Computed values

| Formula | Symmetry | Case | Theory | Remark | Result | experiment |
|---|---|---|---|---|---|---|
| S1 Sb1 Sc4 Se1 Te1 | P2/m | - | r2SCAN meta-GGA | - | atomic volume 22.1 Å3/atom | - |
| wolframite-type nickel tungstate | - | -1% (010) biaxial strain | DFT (PBEsol) | - | strong-absorption onset (α = 10 μm⁻¹) 2.242 eV; reflectance at 589 nm 29.29 %; n at 589 nm 3.309; 589 nm extinction coefficient 0.390; n at 193 nm 1.781; 193 nm extinction coefficient 1.165 | - |
| Be4 Bi3 Cs1 | P4/mmm | - | SevenNet-0 (machine-learned potential) | - | lowest Γ-point phonon frequency excluding acoustic modes (imaginary reported as negative) -147.4 cm⁻¹ | - |
| Co1 Ir1 La1 O6 | P312 | under an applied pressure of 8 GPa | GAM | - | density of states N(E) averaged over approximately E_F ± 0.2 eV 0.346 states/eV per atom; spin polarization near the Fermi level -28.50 %; largest local magnetic moment (spin contribution) 1.124 μB | - |
| iron telluride | P6_3/mmc | - | MS2 | - | magnetic moment 1.11 μ_B/atom | - |
| Se5 Sn6 Te1 | P-3m1 | - | HSE06 hybrid DFT | doubtful: it includes the strain energy of another functional's geometry | E_f -0.37 eV/atom | - |
| Ba1 Ca2 Se8 Sr1 | P422 | - | SevenNet-l3i5 (machine-learned potential) | - | Voigt–Reuss–Hill shear modulus 18.24 GPa; Hill Young's modulus E_H 47.13 GPa; single-crystal elastic constant C11 58.98 GPa; single-crystal elastic constant C12 38.04 GPa; single-crystal elastic constant C13 21.97 GPa; single-crystal elastic constant C33 59.63 GPa | - |
| HfSnS2Te2 | Imma | - | DFT (PBEsol) | - | computed band gap 0.00 eV | - |
| Cd4 Hg3 S6 Se1 | R3m | - | PET-OMat-S+D3(BJ) (machine-learned potential) | - | atomic volume 26.0 Å3/atom | - |
| Ag2 Co1 S4 Sn1 | I-4 | -0.5% (001) biaxial strain | MACE-MPA-0 (machine-learned potential) | - | strain energy per atom 0.150 meV per atom; average in-plane normal stress (+ tensile, − compressive) -0.215 GPa | - |
| B-Ta2O5 | C2/c | -4.5% uniaxial strain along [100] | HSE06 hybrid DFT | - | atomic volume 11.8 Å3/atom | unstrained Ta2O5 (Pmmm): volume = 12.73 Å³/atom (diffraction) |
| Mn1 Pt7 | I4/mmm | under uniaxial strain of +1.5% in the [110] direction, other dimensions fixed | r2SCAN meta-GGA | - | density of states N(E) averaged over approximately E_F ± 0.2 eV 0.988 states/eV per atom; spin polarization near the Fermi level 15.37 %; largest local magnetic moment (spin contribution) 4.091 μB; strain energy per atom 3.695 meV per atom; uniaxial tensile stress (negative in compression) 5.175 GPa | - |